We ran HSE06+D3 on ordered ZrS₀.₂Se₁.₈ (space group No. 156) (-2% equibiaxial strain in (0001)) and found that its computed band gap is 0.68 eV.

We ran GW (G0W0@PBE) on rock-salt RbF (uniaxial strain ∥ [001]: +2%) and found that its computed band gap is 9.00 eV. When unstrained RbF (NaCl structure, Fm-3m) is measured, the band gap is 10.3 eV.

We ran HSEsol on Be₄FeGe (space group No. 216) and found that its computed band gap is 0.00 eV.

When AlB₂ (space group No. 191) (+1.2% [112̄0]/[11̄00] shear strain) is calculated with rMS-RPBEl, the computed band gap is 0.00 eV.

We ran HSEsol on MgLaCuAsP (space group No. 8) and found that its computed band gap is 0.93 eV.

When chalcopyrite AgAlSe₂ (+1% equibiaxial strain in (001)) is calculated with r²SCAN, the computed band gap is 1.77 eV. Measurements on unstrained AgAlSe2 (I-42d) find a band gap of 2.55 eV.

When CsKNa₂Mg₄As₄ (space group No. 107) is calculated with r²SCAN, the computed band gap is 1.31 eV.

When MgCu2SiSSe3 (space group Cm) (Cm order with 50% unlike pairs) is calculated with HSEsol, the computed band gap is 1.93 eV.

We ran HSE06 on Cd₆SSe₃Te₂ (space group No. 156) and found that its computed band gap is 0.00 eV.

When BeMg2SeTe2 (space group Imm2) (-2.4% biaxial strain in the (010) plane) is calculated with HSEsol, the computed band gap is 2.11 eV.

We ran TM on La₂CuIrAs₂O₂ (space group No. 115) and found that its computed band gap is 0.00 eV.

We ran HSE06 on RuCo₂Ni₂Si₁₀ (space group No. 160) (-1.2% equibiaxial strain in (0001)) and found that its computed band gap is 0.00 eV.

We ran PBEsol on MnAl₂Ga (space group No. 194) (↑↑ spin arrangement) and found that its computed band gap is 0.00 eV.

When InAg₂Sb (space group No. 11) is calculated with HSE06, the computed band gap is 0.00 eV.

We ran r2SCANh on LiVOsSn (space group F-43m) (on the lattice of LiNbOsSn) and found that its computed band gap is 0.97 eV.

When U₂N₂Te (space group No. 139) (+5.4% [100]/[001] shear strain) is calculated with LDA, the computed band gap is 0.00 eV.